WC predicts that TiNiSi [F-43m, #216] has a computed smallest direct gap of 1.283 eV.
HSE06@PBE predicts that BC2N [Pmm2, #25] (-0.75% (100) biaxial strain) has a computed smallest direct gap of 3.139 eV.
HSE06@PBE predicts that CdZnTe2 [R3m, #160] has a computed smallest direct gap of 1.575 eV.
HSE06@PBE gives Cs2Tl2I3Cl3 [R3m, #160] a computed smallest direct gap of 1.672 eV.
HSE06@PBE predicts that ZnGeO2 [C2/m, #12] (at a pressure of 1.5 GPa) has a computed smallest direct gap of 2.613 eV.
WC gives reidite (zirconium silicate) [I41/a, #88] (+1% (001) biaxial strain) a computed smallest direct gap of 4.033 eV.
Experimentally, unstrained AlH3 (R-3c) has an optical gap of 3.72 eV (powder, UV-vis diffuse reflectance absorption edge). HSE06@PBE predicts that alpha-alane (aluminum hydride) (under uniaxial strain of +1% in the [0001] direction) has a computed smallest direct gap of 3.272 eV.
DFT-PBE gives CZTS [I-4, #82] (under +3.38% shear between [100] and [001]) (remark: doubtful: the gap is so narrow that the bands may be crossed or inverted) a computed smallest direct gap of 0.057 eV.
DFT-PBE predicts that Al2InGaO6 [R3, #146] (at a pressure of 2 GPa) has a computed smallest direct gap of 3.508 eV.
HSEsol gives an ultrathin sheet of YSnSbS4 (keeping the ScSnSbS4 lattice) a computed smallest direct gap of 1.420 eV.
DFT-PBEsol predicts that LaYAl2O6 [I-42m, #121] (-3% biaxial strain in (001), no Poisson relaxation) has a computed smallest direct gap of 3.363 eV.
DFT-r2SCAN gives Ge4SSe7 [C2] (+1.5% biaxial strain in the (010) plane, other dimensions held) a computed smallest direct gap of 2.287 eV.